DFT results

Compound	Space group	System	Method	Remark	Result	experiment
ZnMn2S4	#227	-	SevenNet-l3i5 (machine-learned potential)	-	enthalpy of formation -0.6 eV/atom	-
orthorhombic GeSe	-	two-dimensional structure, 3 layers	HSE06@PBE	-	E_vac − E_CBM 3.4 eV	GeSe (Pnma): electron affinity = 4.27 eV (ionisation energy less the band gap)
RbAlHf2SO5	#47	-	GGA-PBE	-	volume 17 Å3/atom	-
SiO2	#2	neutral missing Si atom (site 1 of 2), 36-atom cell, O-rich	GGA-PBEsol	-	defect formation enthalpy ΔHf 7.5 eV	-
NiCu5	#12	(010) face, 3.6 Å film	r²SCAN	doubtful: it includes the strain energy of another functional's geometry	E_surf 1.9 J/m²	-
Hf4C3	#69	-	LDA	-	calculated bandgap energy 0.0 eV	-
fcc Ir	#225	-	r2SCAN+rVV10	-	electronic DOS in a window of about ±0.4 eV centered on the Fermi energy 0.896 states/eV per atom	-
GaAlAs2	Pmn21	-	GGA-PBE	-	calculated largest Eg near the Fermi energy 0.894 eV; calculated HOMO-LUMO energy gap ΔEHL 0.894 eV	-